DFT results

We ran HSE06, with r2SCAN's spin-orbit correction on SrSiN₂ (P2₁/c) and found that its theoretical absorber band gap in the cell is 4.07 eV. Measurements on it find a band gap of 4.2 eV (powder, diffuse reflectance).